Co3Zn4 (R-3m, #166) by HISS (remark: doubtful: the cells may differ in a second way, such as a distortion that only some of them made, so their differences needn't come from the stated change) → density of states within about 0.2 eV of the Fermi level 0.258 states/eV per atom
2H-TaSe2 (P63/mmc), -2.4% uniaxial strain along [1-100] by HSE06+D3(BJ) → density of states within about 0.2 eV of the Fermi level 0.604 states/eV per atom, energy relative to the unstrained cell 5.654 meV/atom, uniaxial stress, positive in tension -3.764 GPa
CsK3S2 (P-4m2) by GGA-PBEsol → volume 35.5 Å³ per atom
Ba2Sr2SiGe (P-4m2, #115) by HSE → calculated smallest direct gap 0.536 eV
Mn5Si3 (P6_3/mcm, #193), (0001) biaxial strain, ε_∥ = +1%, ε_⊥ = 0 by GGA-PBEsol (remark: doubtful: the average over energy may be far from the value at the Fermi level itself, and can even change the other way) → density of states within about 0.4 eV of the Fermi level 1.209 states/eV per atom
SrSc2ZrO6 (P4/mmm, #123) by TPSS (remark: doubtful: it includes the strain energy of another functional's geometry) → formation energy -2.95 eV per atom
Cr2Hf2C3 (R3m, #160) by TASK (remark: doubtful: the average over energy may be far from the value at the Fermi level itself, and can even change the other way) → density of states within about 0.2 eV of the Fermi level 0.214 states/eV per atom
MgMnCl6 (P312) by HSE → calculated band gap 1.63 eV
TiSiO4 (P21) by B1WC → calculated band gap 5.25 eV
InB2P3 (P6_3/m, #176) by rVV10 → volume 19.7 Å³ per atom
tantalum ditelluride (R-3m, #166) by HSE06+D3(BJ) → calculated band gap 0.00 eV [measured: TaTe2 (C2/m): band gap = 0 eV (metallic, no gap)]
ZnInAsSe (R3m), +4.5% biaxial strain in the (0001) plane by HSE → calculated smallest direct gap 0.893 eV, median energy of the optical transitions 4.795 eV, energy relative to the unstrained cell 36.41 meV/atom, mean in-plane stress, positive in tension 4.620 GPa
Ba4Zr4O11 (Amm2) by GGA-PBEsol → calculated band gap 0.00 eV
Fe4Co3NiB4 (Amm2, #38) by PET-OMat-S (machine-learned potential) → formation energy -0.27 eV per atom
Y6ScGaN8 (P2/m, #10) by r²SCAN-L → calculated band gap 0.60 eV
VTi2Si2C5 (P3m1, #156) by GGA-PBEsol → net magnetic moment 0.01 μB per atom
Sc4C2SbAs (P-6m2, #187) by GGA-PBEsol → density of states within about 0.2 eV of the Fermi level 0.289 states/eV per atom
CsRbCdFeH6 (P3m1) by GGA-PBEsol → lowest optical phonon at the zone centre (negative if imaginary) 54.25 cm⁻¹
CsTlSnF6 (P312, #149) by HSE → formation energy -2.59 eV per atom
BeSnPSb (Cc, #9) by PET-OMAD-S (machine-learned potential) → formation energy -0.08 eV per atom
Rb2CsNbO4 (I-42m, #121) by GGA-PBEsol → elastic constant C33 26.21 GPa, elastic constant C44 12.44 GPa, Poisson's ratio (Hill average) 0.383, longitudinal speed of sound in a polycrystal 3.116 km/s, transverse speed of sound in a polycrystal 1.356 km/s, elastic Debye temperature 157.2 K
GdSiO (C2/m) by SevenNet-0 (machine-learned potential) → bulk modulus 75 GPa
Ti4AlC2O (P-6m2, #187), lattice parameters set to Ti4GaC2O values by PBEsol+DMFT → largest lasting moment of a d shell in the paramagnet 0.062 μB, largest instantaneous moment of a d shell 1.562 μB, mass enhancement of the quasiparticles 1.142
TaSi5C6 (P-4m2) by GFN1-xTB (tight binding) → lowest optical phonon at the zone centre (negative if imaginary) 98.15 cm⁻¹
SrPd4O8 (R-3m, #166), ε_biax = +1.5% in the (0001) plane by r²SCAN → energy relative to the unstrained cell 4.667 meV/atom, mean in-plane stress, positive in tension 3.181 GPa
ZrPtNi3Pd (Cm, #8), Cm-type order, 42% pairs of dissimilar atoms by r²SCAN → density 11.60 g/cm³, mean distance to the nearest neighbour 2.512 Å, lattice constant a 8.442 Å, lattice constant b 4.808 Å, lattice constant c 8.451 Å, β of the conventional cell 108.3 °
ordered Sn0.5Si0.125Ge0.375 (Pmm2, #25) by PET-MAD-S 1.6 (machine-learned potential) → volume 28.4 Å³ per atom
delafossite AgAlO2 (R-3m), +1.5% uniaxial strain along [11-20] by SCAN → onset of strong absorption (10 per μm) 3.283 eV, reflectance at 589 nm 18.17 %, refractive index at 589 nm 2.486, extinction coefficient at 589 nm 0.000, refractive index at 193 nm 0.899, extinction coefficient at 193 nm 1.106
Mg3Zn3Se2Te4 (P3m1, #156) by GGA-PBEsol (remark: without LO-TO splitting) → highest zone-center phonon frequency 313 cm⁻¹
MoRu2Zn (Fm-3m) by MACE-MPA-0 (machine-learned potential) → longitudinal speed of sound in a polycrystal 5.937 km/s, transverse speed of sound in a polycrystal 2.841 km/s, elastic Debye temperature 391.4 K
IrAlO4 (Cmmm, #65) by r²SCAN → density of states within about 0.4 eV of the Fermi level 0.431 states/eV per atom, energy relative to the I41md order 54.74 meV/atom
Sr4CaZn (P4/mmm, #123) by GGA-PBEsol → density of states within about 0.2 eV of the Fermi level 1.130 states/eV per atom, shear modulus (Hill average) 9.42 GPa, Young's modulus (Hill average) 23.73 GPa, elastic constant C11 34.24 GPa, elastic constant C12 3.48 GPa, elastic constant C13 12.84 GPa